Simulation summary

With DFT-PBEsol, we obtain for C3 Nb1 Ta4 W1 (space group P3m1) a C44 of 131.9 GPa, a νH of 0.271, a longitudinal sound velocity vl (polycrystalline) of 5.765 km s⁻¹, a speed of sound (shear waves, polycrystal) of 3.233 km s⁻¹ and a Debye temperature from elastic wave velocities of 450.9 K.
With PET-OMAD-S (machine-learned potential), we obtain for Ir1 Ru1 Sn1 Ti1 (space group I-4m2) a C44 of 110.7 GPa, a νH of 0.294, a longitudinal sound velocity vl (polycrystalline) of 5.330 km s⁻¹, a speed of sound (shear waves, polycrystal) of 2.878 km s⁻¹ and a Debye temperature from elastic wave velocities of 385.2 K.
With SevenNet-0 (machine-learned potential), we obtain for Al1 Co2 Ge1 (space group P4/mmm) a C44 of 69.84 GPa, a νH of 0.378, a longitudinal sound velocity vl (polycrystalline) of 5.820 km s⁻¹, a speed of sound (shear waves, polycrystal) of 2.577 km s⁻¹ and a Debye temperature from elastic wave velocities of 379.4 K.
Calculations on C6 Nb1 Ti5 (space group P-3m1) with GFN1-xTB (tight binding) yield a C44 of 161.1 GPa, a νH of 0.264, a longitudinal sound velocity vl (polycrystalline) of 8.838 km s⁻¹, a speed of sound (shear waves, polycrystal) of 5.007 km s⁻¹ and a Debye temperature from elastic wave velocities of 787.2 K.
With PET-OMat-S (machine-learned potential), we obtain for Hf2InN (space group P63/mmc) a C44 of 88.01 GPa, a νH of 0.257, a longitudinal sound velocity vl (polycrystalline) of 4.565 km s⁻¹, a speed of sound (shear waves, polycrystal) of 2.611 km s⁻¹ and a Debye temperature from elastic wave velocities of 336.2 K.
With MACE-MPA-0 (machine-learned potential), we obtain for Mo2 Nb1 V1 (space group P4/mmm) a C44 of 33.02 GPa, a νH of 0.379, a longitudinal sound velocity vl (polycrystalline) of 6.091 km s⁻¹, a speed of sound (shear waves, polycrystal) of 2.686 km s⁻¹ and a Debye temperature from elastic wave velocities of 359.4 K.
With PET-OMAD-S+D3(BJ) (machine-learned potential), we obtain for Hg1 Se1 Te4 Zn4 (space group R3m) a C44 of 16.97 GPa, a νH of 0.334, a longitudinal sound velocity vl (polycrystalline) of 3.511 km s⁻¹, a speed of sound (shear waves, polycrystal) of 1.753 km s⁻¹ and a Debye temperature from elastic wave velocities of 195.0 K.
Calculations on Ba1 O8 Ti1 V2 (space group P-3m1) with PET-OMAD-S (machine-learned potential) yield a C44 of 27.65 GPa, a νH of 0.311, a longitudinal sound velocity vl (polycrystalline) of 5.561 km s⁻¹, a speed of sound (shear waves, polycrystal) of 2.914 km s⁻¹ and a Debye temperature from elastic wave velocities of 389.9 K.
With MACE-MPA-0 (machine-learned potential), we obtain for Fe4 Ni5 (space group I4/mmm) a C44 of 117.3 GPa, a νH of 0.312, a longitudinal sound velocity vl (polycrystalline) of 5.840 km s⁻¹, a speed of sound (shear waves, polycrystal) of 3.052 km s⁻¹ and a Debye temperature from elastic wave velocities of 451.3 K.
Calculations on lithium aluminum selenide (space group P-3m1) with PET-MAD-S 1.6 (machine-learned potential) yield a C44 of 19.52 GPa, a νH of 0.262, a longitudinal sound velocity vl (polycrystalline) of 4.772 km s⁻¹, a speed of sound (shear waves, polycrystal) of 2.711 km s⁻¹ and a Debye temperature from elastic wave velocities of 337.9 K.
Calculations on Ca1 In1 La2 S1 (space group P4/mmm) with SevenNet-0 (machine-learned potential) yield a C44 of 10.54 GPa, a νH of 0.348, a longitudinal sound velocity vl (polycrystalline) of 4.093 km s⁻¹, a speed of sound (shear waves, polycrystal) of 1.976 km s⁻¹ and a Debye temperature from elastic wave velocities of 208.0 K.
Calculations on Ga2 O6 Sr3 (space group I4/mmm) with SevenNet-0 (machine-learned potential) yield a C44 of 52.98 GPa and a νH of 0.302.
Calculations on Ag2 Cu1 Ta1 Te4 (space group P-42m) with SevenNet-l3i5 (machine-learned potential) yield a C44 of 9.72 GPa, a νH of 0.270, a longitudinal sound velocity vl (polycrystalline) of 2.064 km s⁻¹, a speed of sound (shear waves, polycrystal) of 1.159 km s⁻¹ and a Debye temperature from elastic wave velocities of 120.3 K.
With PET-OMat-S (machine-learned potential), we obtain for Cd1 Cs1 Li1 S2 (space group I-4m2) a C44 of 8.77 GPa, a νH of 0.270, a longitudinal sound velocity vl (polycrystalline) of 3.233 km s⁻¹, a speed of sound (shear waves, polycrystal) of 1.815 km s⁻¹ and a Debye temperature from elastic wave velocities of 201.3 K.
With PET-OMAD-S (machine-learned potential), we obtain for Ag1 Cu3 In1 Mg1 (space group R3m) a C44 of 36.04 GPa, a νH of 0.325, a longitudinal sound velocity vl (polycrystalline) of 4.340 km s⁻¹, a speed of sound (shear waves, polycrystal) of 2.212 km s⁻¹ and a Debye temperature from elastic wave velocities of 297.5 K.
With PET-OMAD-S (machine-learned potential), we obtain for LaAgMgGa4 (space group P4/mmm) a C44 of 34.34 GPa, a νH of 0.279, a longitudinal sound velocity vl (polycrystalline) of 4.059 km s⁻¹, a speed of sound (shear waves, polycrystal) of 2.248 km s⁻¹ and a Debye temperature from elastic wave velocities of 272.3 K.
Calculations on Al1 In2 N4 Sc1 (space group R-3m) with PET-MAD-S 1.6 (machine-learned potential) yield a C44 of 108.3 GPa, a νH of 0.266, a longitudinal sound velocity vl (polycrystalline) of 7.477 km s⁻¹, a speed of sound (shear waves, polycrystal) of 4.219 km s⁻¹ and a Debye temperature from elastic wave velocities of 625.6 K.
Calculations on CaHfSb (space group P4/nmm) with PET-OMat-S (machine-learned potential) yield a C44 of 33.35 GPa, a νH of 0.267, a longitudinal sound velocity vl (polycrystalline) of 3.845 km s⁻¹, a speed of sound (shear waves, polycrystal) of 2.168 km s⁻¹ and a Debye temperature from elastic wave velocities of 241.2 K.
Calculations on TiV3Mo2C3 (space group P3m1) with MACE-MPA-0 (machine-learned potential) yield a C44 of 56.77 GPa, a νH of 0.338, a longitudinal sound velocity vl (polycrystalline) of 7.440 km s⁻¹, a speed of sound (shear waves, polycrystal) of 3.677 km s⁻¹ and a Debye temperature from elastic wave velocities of 539.1 K.
With MACE-MPA-0 (machine-learned potential), we obtain for Al4 In2 N3 P3 (space group P3m1) a C44 of 35.09 GPa, a νH of 0.326, a HV (empirical estimate) of 6.035 GPa, a longitudinal sound velocity vl (polycrystalline) of 6.397 km s⁻¹, a speed of sound (shear waves, polycrystal) of 3.251 km s⁻¹ and a Debye temperature from elastic wave velocities of 419.5 K.
Calculations on Al1 O4 Sr2 (space group I4/mmm) with DFT-HSE06 yield a C44 of 57.31 GPa, a νH of 0.280, a longitudinal sound velocity vl (polycrystalline) of 6.402 km s⁻¹, a speed of sound (shear waves, polycrystal) of 3.542 km s⁻¹ and a Debye temperature from elastic wave velocities of 501.4 K.
Calculations on Sc2 Zn2 Zr3 (space group R3m) with PET-MAD-S 1.6 (machine-learned potential) yield a C44 of 27.22 GPa, a νH of 0.282, a longitudinal sound velocity vl (polycrystalline) of 4.674 km s⁻¹, a speed of sound (shear waves, polycrystal) of 2.576 km s⁻¹ and a Debye temperature from elastic wave velocities of 310.7 K.
As measured, YVO4 (I41/amd) has a C44 of 48.2 GPa (zircon, 300 K, ultrasonic). As measured, YVO4 (I41/amd) has a Poisson's ratio of 0.33 (single crystal, Nd-doped). Calculations on zircon-type yttrium orthovanadate with DFT-r2SCAN yield a C44 of 49.98 GPa, a νH of 0.332, a longitudinal sound velocity vl (polycrystalline) of 7.082 km s⁻¹, a speed of sound (shear waves, polycrystal) of 3.551 km s⁻¹ and a Debye temperature from elastic wave velocities of 500.0 K.
With PET-MAD-S 1.6 (machine-learned potential), we obtain for KNa4I5 (space group R-3m) a C44 of 12.35 GPa, a νH of 0.252, a longitudinal sound velocity vl (polycrystalline) of 2.887 km s⁻¹, a speed of sound (shear waves, polycrystal) of 1.662 km s⁻¹ and a Debye temperature from elastic wave velocities of 167.8 K.
With PET-OMat-S (machine-learned potential), we obtain for N1 Sc2 Sn1 Ti1 (space group P4/mmm) a C44 of 64.13 GPa, a νH of 0.272, a longitudinal sound velocity vl (polycrystalline) of 5.969 km s⁻¹, a speed of sound (shear waves, polycrystal) of 3.339 km s⁻¹ and a Debye temperature from elastic wave velocities of 431.4 K.
With HISS, we obtain for B6 Ge1 (space group R-3m) a C44 of 64.26 GPa, a νH of 0.246, a longitudinal sound velocity vl (polycrystalline) of 9.649 km s⁻¹, a speed of sound (shear waves, polycrystal) of 5.603 km s⁻¹ and a Debye temperature from elastic wave velocities of 877.8 K.
With MACE-MPA-0 (machine-learned potential), we obtain for Hf1 Nb1 O4 (space group I-4m2) a C44 of 30.54 GPa, a νH of 0.364, a longitudinal sound velocity vl (polycrystalline) of 5.358 km s⁻¹, a speed of sound (shear waves, polycrystal) of 2.474 km s⁻¹ and a Debye temperature from elastic wave velocities of 346.1 K.
Calculations on Ag4 Nb1 (space group I4/m) with PET-OMat-S (machine-learned potential) yield a C44 of 44.15 GPa, an ω_max(Γ) of the simulation cell of 172.0 cm^-1, a νH of 0.386, a longitudinal sound velocity vl (polycrystalline) of 3.889 km s⁻¹, a speed of sound (shear waves, polycrystal) of 1.675 km s⁻¹ and a Debye temperature from elastic wave velocities of 215.8 K.
Calculations on GaSc2Al3N6 (space group P3m1) with PET-OMAD-S (machine-learned potential) yield a C44 of 137.2 GPa, a νH of 0.212, a longitudinal sound velocity vl (polycrystalline) of 9.588 km s⁻¹, a speed of sound (shear waves, polycrystal) of 5.795 km s⁻¹ and a Debye temperature from elastic wave velocities of 902.7 K.
With DFT-PBEsol, we obtain for Al1 Co2 Ga1 (space group Fm-3m) a C44 of 141.6 GPa, a νH of 0.290, a longitudinal sound velocity vl (polycrystalline) of 6.466 km s⁻¹, a speed of sound (shear waves, polycrystal) of 3.516 km s⁻¹ and a Debye temperature from elastic wave velocities of 520.0 K.
Calculations on Pt6 Ti1 Zn1 (space group P4/mmm) with SevenNet-0 (machine-learned potential) yield a C44 of 53.74 GPa, a νH of 0.397, a longitudinal sound velocity vl (polycrystalline) of 3.957 km s⁻¹, a speed of sound (shear waves, polycrystal) of 1.639 km s⁻¹ and a Debye temperature from elastic wave velocities of 222.0 K.
With PET-OMat-S (machine-learned potential), we obtain for CaCrMnP2 (space group I-4m2) a C44 of 71.00 GPa, a νH of 0.139, a longitudinal sound velocity vl (polycrystalline) of 5.312 km s⁻¹, a speed of sound (shear waves, polycrystal) of 3.441 km s⁻¹ and a Debye temperature from elastic wave velocities of 447.8 K.